With GGA-PBEsol, we obtain for LaZnGa [P4/nmm] an electrical resistivity at 300 K of 46.8 uOhm cm.

With GGA-PBEsol, we obtain for Sr2ZnSi [Amm2] (remark: doubtful) an electrical resistivity at 300 K of 114.5 uOhm cm.

With GGA-PBEsol, we obtain for kotulskite (palladium monotelluride) [P63/mmc] (biaxially strained by -1.2% in the (10-10) plane) an electrical resistivity at 300 K of 22.9 uOhm cm. As measured, unstrained PdTe (NiAs-type hexagonal, P63/mmc) has a resistivity of 61.7 μΩ cm (single crystal, 300 K, four-probe resistivity).

With r²SCAN, we obtain for TiPt5P [P4/mmm] (on the lattice of ScPt5P) an electrical resistivity at 300 K of 75.2 uOhm cm.

With GGA-PBEsol, we obtain for Nb3Mo [Cmcm] an electrical resistivity at 300 K of 12.9 uOhm cm.

Calculations on Y2PtAg [Fm-3m] with GGA-PBEsol (remark: doubtful: two programs disagree under PBEsol) yield an electrical resistivity at 300 K of 21.3 uOhm cm.

With GGA-PBEsol, we obtain for Ti2ZnSn [I4/mmm] an electrical resistivity at 300 K of 19.7 uOhm cm.

Calculations on Y2PdNiAl4 [Amm2] (on the lattice of Y2PdAuAl4) with r²SCAN yield an electrical resistivity at 300 K of 35.8 uOhm cm.

Calculations on LaRhGa6 [P4/mmm] with GGA-PBEsol yield an electrical resistivity at 300 K of 20.3 uOhm cm.

With r²SCAN, we obtain for PdAu3 [I4/mmm] an electrical resistivity at 300 K of 2.5 uOhm cm.

With GGA-PBEsol, we obtain for LaCu4In [Cmmm] an electrical resistivity at 300 K of 21.4 uOhm cm.

With r²SCAN, we obtain for Hf4AlC2Se [P-6m2] an electrical resistivity at 300 K of 17.4 uOhm cm.

Calculations on CaTaGe [P4/nmm] with GGA-PBEsol yield an electrical resistivity at 300 K of 35.2 uOhm cm.

Calculations on Mg2Ni3In [R-3m] with GGA-PBEsol yield an electrical resistivity at 300 K of 19.5 uOhm cm.

Calculations on La2AgSn3 [Cm] with r²SCAN yield an electrical resistivity at 300 K of 96.2 uOhm cm.

Calculations on Zr3CuZn2 [P4mm] with GGA-PBEsol yield an electrical resistivity at 300 K of 54.6 uOhm cm.

Calculations on TiMo2Ru [Immm] (constrained to the TiV2Ru lattice) with GGA-PBEsol yield an electrical resistivity at 300 K of 8.1 uOhm cm.

With GGA-PBEsol, we obtain for BaSrCuAg [F-43m] an electrical resistivity at 300 K of 28.7 uOhm cm.

With r²SCAN, we obtain for ZrMo5 [Cmmm] an electrical resistivity at 300 K of 6.8 uOhm cm.

With r²SCAN, we obtain for NbIrRhPt [Pmmm] an electrical resistivity at 300 K of 17.5 uOhm cm.

Calculations on TaHfMoRh [P4mm] (constrained to the TaNbMoRh lattice) with GGA-PBEsol yield an electrical resistivity at 300 K of 16.1 uOhm cm.

With r²SCAN, we obtain for Sc2InAlC [P4/mmm] an electrical resistivity at 300 K of 27.6 uOhm cm.

Calculations on Nb3CoAl3Ge2 [P-62m] with r²SCAN yield an electrical resistivity at 300 K of 76.8 uOhm cm.

Calculations on SrY3Zn2 [P4/mmm] (on the lattice of SrCa3Zn2) with GGA-PBEsol yield an electrical resistivity at 300 K of 127.2 uOhm cm.

Calculations on ScNi4Ga [F-43m] with GGA-PBEsol yield an electrical resistivity at 300 K of 47.6 uOhm cm.

Calculations on Ni2CuIn [I4/mmm] with GGA-PBEsol yield an electrical resistivity at 300 K of 4.4 uOhm cm.

With r²SCAN, we obtain for HfCu4Au [F-43m] (constrained to the HfNi4Au lattice) an electrical resistivity at 300 K of 23.9 uOhm cm.

Calculations on Hf2VNbN4 [P3m1] (constrained to the Hf2TaNbN4 lattice) with GGA-PBEsol yield an electrical resistivity at 300 K of 65.5 uOhm cm.

Calculations on TiNbCN [P-3m1] with GGA-PBEsol yield an electrical resistivity at 300 K of 50.8 uOhm cm.

Calculations on HfTiC2 [Pmmn] with r²SCAN yield an electrical resistivity at 300 K of 15.5 uOhm cm.

Calculations on NbGa3 [I4/mmm] (+1.6% uniaxial strain along [001]) with GGA-PBEsol yield an electrical resistivity at 300 K of 25.2 uOhm cm.

With GGA-PBEsol, we obtain for Ta4ZrVN6 [P-6] an electrical resistivity at 300 K of 20.6 uOhm cm.